Q: What does r2SCAN meta-GGA give for Cd5OSe4 (I-4m2, no. 119)?
A: The modulus of rigidity is 15 GPa and the Young's modulus E is 41 GPa.

Task: estimate the G0W0 with spin-orbit coupling result for monoclinic AlGaO3 (C2/m, no. 12).
Answer: calculated E_gap 6.21 eV
In experiments on AlGaO3 (alloy, R-3c), the band gap is 6.45 eV (film, XPS energy-loss onset).

Task: estimate the r2SCAN meta-GGA result for GaZn2AgS4 (I-4, no. 82).
Answer: E_form -0.79 eV per atom

Q: What does r2SCAN, for the best-conducting or the mean polarisation give for Fe5GaAl4 (P4/mmm) (remark: above a zero of ε1 at 0.36 eV that is too damped to count)?
A: The lowest plasmon energy for the most conductive or the average polarisation is 17.80 eV.

Q: What does r2SCAN+rVV10 give for the (102) face of CrTa2 (I4/mmm, no. 139)?
A: The vacuum work function is 4.36 eV.

Task: estimate the a fit to the RPA's screening (on r2SCAN's bands) result for Si2BP (I-42d, no. 122).
Answer: screening parameter μ 1.31 Å⁻¹

Task: estimate the r2SCAN meta-GGA result for RhAs2 (rhodium diarsenide) (P21/c, no. 14).
Answer: calculated density 8.01 g/cc, energy above the lowest-energy combination of other phases -64 meV per atom and atomisation energy per atom 4.29 eV per atom
As measured, RhAs2 (P21/c) has a density of 8.15 g/cm³ (arsenopyrite, 298 K).

Task: estimate the r2SCAN meta-GGA result for Ga3V4 (I4/mmm, no. 139).
Answer: modulus of rigidity 70 GPa and Young's modulus E 174 GPa